Calculated properties

Q: What does r2SCAN give for tetragonal Sc2TiAlN (P4/mmm)?
A: The ρ(300 K) is 35 μΩ-cm.

Q: What does MACE-MPA-0 (machine-learned potential) give for monoclinic Nb2S5 (C2/m) (remark: doubtful: it relaxed to a cell whose proportions differ from the given one's by over 8%)?
A: The formation energy from the elements is -0.6 eV per atom.

Q: What does PBEsol give for KLiMg3O4 (Cm)?
A: The harmonic mean of the directional hole effective masses is 3.170 m₀, the isotropic shear modulus μ (Hill approximation) is 43.32 GPa, the E_Hill is 109.2 GPa, the polycrystalline Poisson's ratio ν (Hill average) is 0.261 and the longitudinal sound velocity v_l (polycrystalline) is 6.987 km/s.

Task: estimate the HSE06 result for FrBa2F5 (I4/mmm).
Answer: frequency of the lowest Γ-point optical mode (negative values denote imaginary frequencies) -51.48 cm^-1

Q: What does HISS give for hexagonal LiIBr2 (P63/mmc) (remark: without LO-TO splitting)?
A: The top zone-centre optical mode is 265 cm^-1.

Task: estimate the HISS+SOC result for monoclinic YBiS2Se (P2/m) (remark: doubtful: it includes the strain energy of another functional's geometry).
Answer: mixing energy relative to Bi2S2Se and Y2S2Se in the R-3m structure -2.371 meV/atom

Q: What does PBEsol give for rhombohedral Ta2V3Cr (R-3m)?
A: The elastic modulus C33 is 336.1 GPa, the elastic modulus C44 is 84.91 GPa, the polycrystalline Poisson's ratio ν (Hill average) is 0.337, the longitudinal sound velocity v_l (polycrystalline) is 5.548 km/s, the transverse acoustic velocity v_T in polycrystalline form is 2.753 km/s and the Θ_D (elastic) is 378.8 K.

Q: What does r2SCAN give for orthorhombic Ru2CuAl3 (Cmmm) (at 5 GPa)?
A: The mean density of states in a window of roughly ±0.2 eV centred on E_F is 0.289 states/eV per atom.

Task: estimate the r2SCAN result for hexagonal AuCoSe2 (P63/mmc) (remark: without LO-TO splitting).
Answer: top zone-centre optical mode 322 cm^-1

Task: estimate the r2SCAN result for tetragonal Ba2HFI2 (P-4m2).
Answer: formation energy from the elements -2.4 eV per atom

Task: estimate the r2SCAN+rVV10 result for 2H-vanadium ditelluride.
Answer: V/N 26 A^3/atom
In experiments on VTe2 (C2/m), the volume is 24.47 Å³/atom (diffraction).

Task: estimate the vdW-DF-cx result for tetragonal SrLaCo2N2 (P-4m2) (on the lattice of SrLaRh2N2).
Answer: magnetic moment 0.2 μB/atom

Q: What does PBEsol+DMFT give for rhombohedral BaRh2As (R-3m)?
A: The calculated E_g is 0.0 eV.

Q: What does PBEsol give for wulfenite (lead(II) molybdate) (I41/a)?
A: The formation energy from the elements is -1.8 eV per atom.
Experimentally, PbMoO4 (I41/a) has a formation enthalpy of -1052 kJ/mol (solution calorimetry).

Q: What does r2SCAN give for hexagonal CsZnSb (P-6m2)?
A: The V/N is 37 A^3/atom.

Q: What does PBEsol give for rhombohedral In3Al4P4Bi3 (R3m) (remark: without LO-TO splitting)?
A: The top zone-centre optical mode is 459 cm^-1.

Q: What does HSE06 give for monoclinic Cd2ScPd2 (C2/m) (remark: without LO-TO splitting)?
A: The top zone-centre optical mode is 215 cm^-1.

Q: What does r2SCAN+D3(BJ)-ATM+SOC give for tetragonal TiNb2Sn (P42/mmc)?
A: The formation energy from the elements is -0.3 eV per atom.

Q: What does HSE06 give for trigonal CdZnTe2 (P3m1)?
A: The calculated E_g is 1.6 eV.

Task: estimate the r2SCAN result for monoclinic TaW2Nb (Pm) (on the lattice of TaW2Mo).
Answer: mean NN distance 2.741 Å and average of the 8 shortest interatomic distances from the Nb site 2.768 Å

Q: What does PET-MAD-S 1.6 (machine-learned potential) give for orthorhombic In5Sb3Te3 (Pmm2)?
A: The formation energy from the elements is -0.3 eV per atom.

Q: What does PBEsol give for tetragonal Li2Cu2TiS4 (I-42m) (remark: without LO-TO splitting)?
A: The top zone-centre optical mode is 458 cm^-1.

Task: estimate the r2SCAN result for tetragonal YPdZnGe2 (I-4m2).
Answer: formation energy from the elements -0.7 eV per atom

Task: estimate the r2SCAN result for tetragonal Cu2CdSiTe4 (I-42m) (on the lattice of Cu2ZnSiTe4).
Answer: mean NN distance 2.556 Å and average of the 4 shortest interatomic distances from the Cd site 2.783 Å